Cs2P3 (Fmmm): theory against experiment

Highest zone-center phonon (calculated without LO-TO splitting). Calculations give 524 cm⁻¹ with r2SCAN+rVV10 and 545 cm⁻¹ with HSEsol. Measurements give 507 cm⁻¹ (Raman and IR spectra).

Volume. Calculations give 36.63 Å³/atom with HSE06 hybrid DFT, 36.66 Å³/atom with LAK, 36.1 Å³/atom with AM05, 35.01 Å³/atom with r2SCAN+rVV10, 34.68 Å³/atom with DFT (PBEsol), 34.77 Å³/atom with HSEsol, 37.28 Å³/atom with DFT (PBE), 36.33 Å³/atom with r2SCAN meta-GGA, 34.12 Å³/atom with vdW-DF3-opt1, 37.61 Å³/atom with PET-OMat-S (machine-learned potential) and 32.34 Å³/atom with PBEsol+D3(BJ). Experiment gives 35.29 Å³/atom (diffraction).